Computed values

| Formula | Space group | Case | Theory | Volume [Å³ per atom] | experiment |
|---|---|---|---|---|---|
| LuScNb2Si2 | P21/m | - | DFT-r2SCAN | 19.1 | - |
| CH8N4O4S | P-1 | under an applied pressure of 1.5 GPa | r2SCAN+D3(BJ) | 7.9 | - |
| NaCuBi2O2Se2 | P-4m2 | - | MACE-MPA-0 (machine-learned potential) | 18.9 | - |
| Sc4Co2NiZn | R-3m | +4.5% [1-100] uniaxial strain | DFT-HSE06 | 16.3 | - |
| Zn3CuS4 | P-43m | +3% [111] uniaxial strain | DFT-r2SCAN | 19.2 | - |
| Rh | - | +1% [110] uniaxial strain | GFN1-xTB (tight binding) | 14.3 | unstrained Rh (Fm-3m): volume 13.75 Å³/atom (diffraction) |
| In3B3N4P2 | Amm2 | at 5 GPa | rev-vdW-DF2 | 13.9 | - |
| Mn2Fe3Ni2 | I4mm | -2% biaxial strain parallel to (110) | MEAM (force field) | 11.6 | - |
| ordered In0.2Sc0.8N | I4/m | - | DFT-r2SCAN | 11.7 | - |
| Ba2ReNiO6 | Fm-3m | - | PBEsol+U | 12.8 | - |
| VTi2Si3C6 | P3m1 | -1% [11-20] uniaxial strain | MACE-MPA-0 (machine-learned potential) | 11.5 | - |
| Ba2CdO3 | I4/mmm | - | DFT-HSE06 | 19.0 | - |